Calculated properties

[TASK] Cs2SiClBr5 (I4mm): effective mass of electrons = 0.79 m_e
[r²SCAN] Ga2S2Se (Cc): average volume per atom = 23.3 Å³/atom
[GGA-PBEsol] Zr6PtSb2 (P-62m): average volume per atom = 21.3 Å³/atom
[HSE06] ZrNb2N (zirconium niobium nitride) (P4/nmm): theoretical band gap = 0.00 eV
[RPA@r²SCAN] Hf2ZrN (hafnium zirconium nitride) (Cmmm): formation energy per atom = -0.96 eV/atom
[GGA-PBEsol] Ti3Al (P63/mmc): formation energy per atom = -0.29 eV/atom [expt.: formation enthalpy -100.4 kJ/mol (300 K)]
[GGA-PBEsol] Ba2SrSnO (P4/mmm): VRH shear modulus G = 29.83 GPa, Young's modulus E in the Hill approximation = 72.86 GPa, maximum phonon frequency at Γ (simulation cell) = 204.1 cm-1, Ba3SnO–Sr3SnO mixing energy (Pm-3m endmembers as reference) = 18.39 meV atom⁻¹, ν (Hill average) = 0.221, polycrystalline P-wave velocity = 3.879 km s⁻¹
[WC] NaRhSe2 (sodium rhodium selenide) (R3m): theoretical band gap = 0.43 eV
[LDA] YSc2Al2N5 (yttrium scandium aluminum nitride) (Cm): effective mass of electrons = 0.30 m_e
[PET-MAD-S 1.6 (machine-learned potential)] germanium ditelluride (GeTe2) (P41212): lowest optical phonon frequency at Γ (imaginary shown as negative) = 22.07 cm-1
[HSE06] CsRb2MgCl5 (cesium rubidium magnesium chloride) (Immm), fixed CsRb2MgBr5 cell: theoretical minimum direct band gap = 5.462 eV
[BEEF-vdW] LuGeNO2 (Imma) (remark: without LO-TO splitting): top zone-centre optical mode = 706 cm-1
[RPA@r²SCAN] KCuC2 (potassium copper carbide) (P4/mmm): formation energy per atom = 0.19 eV/atom
[GFN1-xTB (tight binding)] Ge5C3 (Cm) (remark: without LO-TO splitting): top zone-centre optical mode = 984 cm-1
[GGA-PBEsol] CsRbPb2STe2 (Cm): reciprocal of the direction-averaged inverse hole effective mass = 1.013 m_e, VRH shear modulus G = 3.60 GPa, Young's modulus E in the Hill approximation = 9.93 GPa, maximum phonon frequency at Γ (simulation cell) = 234.8 cm-1, Cs2Pb2STe2–Rb2Pb2STe2 mixing energy (C2/m endmembers as reference) = 2.054 meV atom⁻¹, ν (Hill average) = 0.378
[TM] Sn2C3 (I-4m2): average volume per atom = 13.8 Å³/atom
[PET-OMat-S (machine-learned potential)] CaMg2Sb2 (calcium magnesium antimonide) (P-3m1), under uniaxial strain of +0.5% in the [11-20] direction: average volume per atom = 28.9 Å³/atom [expt.: unstrained CaMg2Sb2 (P-3m1): volume 28.51 Å³/atom (diffraction)]
[GGA-PBEsol] RbMgTlF4 (rubidium magnesium thallium fluoride) (I4mm), +2.4% biaxial (001) strain at constant perpendicular cell length: E(ε) − E(0) = 6.222 meV atom⁻¹, mean in-plane stress (negative in compression) = 2.383 GPa
[SCAN] CaGeC (P4/nmm): electronic density of states near the Fermi level (within about 0.2 eV) = 0.233 states/eV per atom
[OFR2] In6PAs4Sb (Pmm2): average volume per atom = 28.6 Å³/atom
[GGA-PBEsol] Sn2SiGe5 (Cm), +1% biaxial strain in the (001) plane: lowest optical phonon frequency at Γ (imaginary shown as negative) = 44.90 cm-1
[HISS+SOC] BaAcGaO4 (barium actinium gallium oxide) (I4mm): theoretical minimum direct band gap = 5.147 eV
[rigid-ion Morse (force field)] cubic barium stannate: maximum phonon frequency at Γ (simulation cell) = 817.6 cm-1
[GGA-PBEsol] lead(II,IV) oxide (Pb3O4) (Pbam), (100) biaxial strain, ε = +0.75%: E(ε) − E(0) = 0.814 meV atom⁻¹, mean in-plane stress (negative in compression) = 1.030 GPa
[r²SCAN] KBaSb (potassium barium antimonide) (P63/mmc): effective mass of electrons = 0.29 m_e
[SCAN+rVV10] Ti2SnAsTe2 (P-4m2): average volume per atom = 20.9 Å³/atom
[GGA-PBEsol] ZrPd5As (zirconium palladium arsenide) (P4/mmm): formation energy per atom = -0.66 eV/atom
[r²SCAN+D3(BJ)] BiSb3SeTe5 (R3m) (remark: without LO-TO splitting): top zone-centre optical mode = 177 cm-1
[WC] BC8 silicon, under 3 GPa pressure: average volume per atom = 17.8 Å³/atom [expt.: Si (Ia-3) at ambient pressure: volume 18.26 Å³/atom (diffraction)]
[GFN1-xTB (tight binding)] Be3CdSeTe3 (R3m) (remark: without LO-TO splitting): top zone-centre optical mode = 619 cm-1
[LDA] AuAsO2 (P21/m), (001) biaxial strain, ε = +1.6%: theoretical band gap = 1.22 eV
[rSCAN] gallium tantalate (GaTaO4) (Cmmm), under uniaxial strain of +2% in the [100] direction: average volume per atom = 11.1 Å³/atom